According to rVV10, rhombohedral MoBr6 (space group R-3, No. 148) (pressure: 2 GPa) has a volume of 26.8 Å³ per atom.

At the PBEsol level, ZrSnO4 (space group Cmmm) (at 8 GPa) shows a volume of 12.0 Å³ per atom.

According to LDA, tetragonal Ag2FePd3 (space group P4/mmm, No. 123) (remark: doubtful: it relaxed to a cell whose proportions differ from the given one's by over 8%) has a volume of 14.3 Å³ per atom.

According to r2SCAN, spinel magnesium orthogermanate has a volume of 10.0 Å³ per atom. Measurements on it find a volume of 10.01 Å³/atom (diffraction).

At the r2SCAN level, tetragonal CdBeO2 (space group I-42d, No. 122) ([100] axis strained uniaxially by -1%) shows a volume of 10.4 Å³ per atom.

According to HSE06, trigonal TiNb2SiC4 (space group P3m1, No. 156) ([11-20] axis strained uniaxially by +0.8%) has a volume of 12.8 Å³ per atom.

At the LDA level, tetragonal PbHf2As3 (space group P-4m2, No. 115) shows a volume of 19.8 Å³ per atom.

According to HSE12, tetragonal AlCs2H5 (space group P4/mmm, No. 123) has a volume of 19.7 Å³ per atom.